First-principles data

PBEsol against the same mixture run on KNiBr3 (P63/mmc, no. 194), compare: mixture finished: E(compound) − E(competing-phase mixture) in PBEsol = 19 meV/atom
HSE06 hybrid DFT run on NaPbBiTe3 (Imm2) finished: calculated Eg (direct) = 0.40 eV
HSEsol run on Ba3GeTeS4 (Pnma, no. 62) finished: mean atomic volume = 29.0 A^3/atom
r2SCAN meta-GGA run on Ni3FeS4 (P-3m1, no. 164) finished: highest magnetic moment on any atom = 3.25 μB, spontaneous magnetization = 0.20 T, abs((N_↑ − N_↓)/(N_↑ + N_↓)) at EF = 97 %
DFT (PBE) run on AgBa2TaO6 (Fm-3m, no. 225) finished: mean atomic volume = 14.7 A^3/atom
r2SCAN meta-GGA run on LaPt2Sn2 (P4/nmm, no. 129) finished: ρ = 11.19 g/cm3, decomposition energy (negative if stable) = 15 meV/atom, cohesive energy of the solid = 5.34 eV per atom, D(EF) = 0.53 per eV per atom
r2SCAN meta-GGA run on Mg2CoMn3O8 (C2/m) finished: E_form = -2.19 eV per atom
r2SCAN meta-GGA run on Cr3VSe2S4 (Imm2, no. 44) finished: E_form = -0.97 eV per atom
HSE06 hybrid DFT run on spinel ZnSc2S4 finished: calculated Eg (direct) = 1.57 eV [expt.: band gap 2.07 eV (powder, diffuse reflectance)]
vdW-DF-cx run on BaGe2Br6 (R3) finished: mean atomic volume = 34.4 A^3/atom
r2SCAN meta-GGA run on BaAl2SiO6 (P1, no. 1) finished: mean atomic volume = 13.5 A^3/atom
r2SCAN meta-GGA run on EuPt4In (F-43m) finished: E_form = -0.78 eV per atom
r2SCAN meta-GGA run on ScMn6Ga2Ge4 (P6/mmm, no. 191) (remark: the magnetic order is undecided) finished: net magnetization = 1.06 μB per atom
r²SCAN+U run on Li4TiF7 (Imm2) finished: E_form = -3.33 eV per atom
r²SCAN+rVV10 run on CoWCl7 (P42/mmc, no. 131) finished: mean atomic volume = 26.5 A^3/atom
r2SCAN meta-GGA run on Fe3Ni4As4 (C2/m, no. 12) finished: ρ = 7.63 g/cm3, decomposition energy (negative if stable) = 71 meV/atom, cohesive energy of the solid = 4.16 eV per atom, D(EF) = 0.62 per eV per atom
r²SCAN+D4 run on MoSe3 (Amm2, no. 38) finished: E_form = -0.15 eV per atom
r2SCAN meta-GGA run on SrIr2Ga3 (P6/mmm, no. 191) finished: net magnetization = 0.00 μB per atom
r2SCAN meta-GGA run on Na2TiF6 (P-3m1, no. 164) finished: net magnetization = 0.00 μB per atom
r2SCAN meta-GGA run on TaPt2 (I4/mmm, no. 139) finished: E_form = -0.81 eV per atom
PBEsol+U+V (U and V by linear response) run on NiCoF6 (R-3), element: Co finished: largest atomic magnetic moment from PBEsol+U+V = 1.73 μB
r²SCAN+U run on Mn2VO5 (C2/c, no. 15) finished: highest magnetic moment on any atom = 4.11 μB, spontaneous magnetization = 0.00 T, magnetic energy difference ΔE = E_other − EFM (lowest-energy other order) = -12.5 meV per magnetic atom
r2SCAN meta-GGA run on EuIr2P2 (I4/mmm, no. 139) finished: mean atomic volume = 18.0 A^3/atom
r²SCAN+rVV10 run on Cd2SiO4 (Fddd, no. 70) finished: ρ = 6.08 g/cm3, cohesive energy of the solid = 4.81 eV per atom